{"formula": "rhombohedral PdCoSi4", "sg": "R-3m, No. 166", "case": "at 10 gigapascals", "xc": "PET-MAD-S 1.6 (machine-learned potential)", "V/N [Å³ per atom]": 13.4}
{"formula": "monoclinic BaGa2Al2", "sg": "C2/m, No. 12", "xc": "PBEsol", "V/N [Å³ per atom]": 22.6}
{"formula": "γ-triphosphorus pentanitride", "sg": "Imm2, No. 44", "case": "(001) in-plane biaxial strain of -1.2%", "observed": "unstrained P3N5 (Imm2): volume = 9.25 Å³/atom (diffraction)", "xc": "LDA", "V/N [Å³ per atom]": 8.9}
{"formula": "monoclinic Zn2As2O7 (zinc pyroarsenate)", "sg": "C2/m, No. 12", "observed": "Zn2As2O7 (C2/c): volume = 12.13 Å³/atom (240 K, diffraction)", "xc": "PBE", "V/N [Å³ per atom]": 12.6}
{"formula": "Ba2Ag2CTe", "sg": "P-6m2", "xc": "PET-OMat-S (machine-learned potential)", "V/N [Å³ per atom]": 28.3}
{"formula": "orthorhombic BaSrZrTiO6", "sg": "Pmm2, No. 25", "case": "uniaxial [001] strain of -0.75%", "xc": "vdW-DF-C09", "V/N [Å³ per atom]": 13.3}
{"formula": "CoNi3Si8", "sg": "Pm-3m", "case": "+1.6% biaxial strain in the (110) plane", "xc": "GFN1-xTB (tight binding)", "V/N [Å³ per atom]": 14.7}
{"formula": "LiI", "sg": "Fm-3m", "observed": "volume = 27.00 Å³/atom (diffraction)", "xc": "rSCAN", "V/N [Å³ per atom]": 27.5}
{"formula": "monoclinic Ir3Te5Se", "sg": "Cm, No. 8", "xc": "PBE", "V/N [Å³ per atom]": 23.8}
{"formula": "orthorhombic Zr3Mn2Ge6", "sg": "Pmmn, No. 59", "xc": "PBE", "V/N [Å³ per atom]": 17.1}
{"formula": "trigonal GaAlAsSb", "sg": "P3m1, No. 156", "case": "(0001) in-plane biaxial strain of -1%", "xc": "PBE+D4", "V/N [Å³ per atom]": 25.2}
{"formula": "monoclinic ordered MnSe0.5Te0.5", "sg": "P2/m, No. 10", "case": "uniaxial [001] strain of -3%", "xc": "r²SCAN", "V/N [Å³ per atom]": 22.1}